Janus SnSeS | r2SCAN+rVV10 | V/N 24.7 Å³ per atom
PbTi2SnO6 (P4mm), (001) surface | r2SCAN meta-GGA | E_surf 0.51 J/m²
LiTiCoGe (F-43m), (111) surface, no spin | DFT (PBEsol) (remark: may be polar) | E_surf 1.87 J/m²
Sn3(P2O7)2 (P21/c), (11-1) surface | r2SCAN meta-GGA | E_surf 0.27 J/m²
orthorhombic Ni3As2O8 | r2SCAN+U | ΔEf -1.42 eV atom⁻¹ [experimental value: Ni3As2O8 (phase not stated): formation enthalpy = -1849.3 kJ/mol (298.15 K)]
Sn4Hf5 (No. 193), (10-10) surface plane | r2SCAN meta-GGA | energy of hydrogen adsorption with the regularized-restored SCAN (r²SCAN) functional -1.31 eV
Nb2CdPb3O9 (No. 8) | DD-r2SCANH with spin-orbit coupling | computed VBM–CBM gap 4.25 eV
Lu3Cu3Ga8 (Immm) | r2SCAN meta-GGA | ΔEf -0.47 eV atom⁻¹
MoCr7Cs24O28 (No. 1) | HSE06 hybrid DFT (remark: the magnetic order is undecided) | maximum on-site magnetic moment 2.11 μ_B | magnetization 0.03 T | energy of the lowest non-ferromagnetic order relative to the ferromagnetic state -24.6 meV per magnetic atom
VSi2 (Cmcm) | r2SCAN meta-GGA | V/N 12.8 Å³ per atom [experimental value: VSi2 (P6422): volume = 12.82 Å³/atom (diffraction)]
Rh2LiGe (No. 225), (331) surface plane | r2SCAN meta-GGA | E_surf 1.87 J/m²
BaGa4O7 (C2/c), (001) surface | r2SCAN meta-GGA (remark: about 1.2 eV less on a face of like energy) | ionization potential (semilocal DFT) 6.33 eV | electron affinity χ from a semilocal functional 3.24 eV